Calculated properties

compound; space group; case; theory; V/N [Å^3/atom]; experiment
Sr2SnF8; C2/m; -; PBEsol; 15.7; -
HfV2Al4; I4/mmm; -; HSE03+SOC; 15.5; -
PdNiIn3; P3m1; -; r²SCAN; 18.8; -
InGaSb2O8; P-1; -; r²SCAN; 11.5; -
Rb2MgSiTe4; I-42m; -; BLYP; 40.1; -
ordered Cd0.75Hg0.25Te; R3m; -; MACE-MPA-0 (machine-learned potential); 36.9; -
Fr2K2OI2; I4/mmm; -; PBEsol; 40.2; -
Ag2P; Fm-3m; -; r²SCAN; 18.5; -
Li2AuCl; Fm-3m; -; PBEsol; 17.4; -
MnZnSe2; P-4m2; -; rVV10; 23.2; -
Zr3N4; R-3m; -; r²SCAN; 12.3; Zr3N4 (I-43d): volume 10.94 Å³/atom (diffraction)
ZrTiZn; P4/mmm; -; r2SCAN-L; 18.3; -
Nb2W3Mo4; P-3m1; (0001) biaxial strain, ε = -1%; PBEsol; 15.7; -
Cd4MgZnSe5Te; Cm; (001) biaxial strain, ε = -3%; PBEsol; 27.0; -
Cu3AuAl4; P4/mmm; -; r²SCAN; 13.8; -
NaIF2; P63/mmc; -; TM; 20.4; -
TmBi2O4Br; P4/mmm; (001) biaxial strain, ε = -0.75%; MACE-MPA-0 (machine-learned potential); 17.4; unstrained TmBi2O4Br (P4/mmm): volume 16.95 Å³/atom (diffraction)
hcp Hf; -; (10-10) biaxial strain, ε = -0.5%; HSEsol; 22.0; unstrained Hf (P63/mmc): volume 22.38 Å³/atom (diffraction)
Cu3Ga2Al; P4/mmm; -; LDA; 12.8; -
tetragonal Cu2CdGeSe4; -; -; r²SCAN; 23.1; -
SrH2PbO2BrCl; Cm; -; rMS-RPBEl; 20.7; -
Mg2Zn3SSe4; R3m; (10-10) biaxial strain, ε = +1.6%; PET-OMat-S (machine-learned potential); 24.6; -
ordered Mg0.5Zn0.5S; P3m1; -; PBEsol+U; 20.6; -
MgScCo2Ni2; Imm2; -; r²SCAN; 13.4; -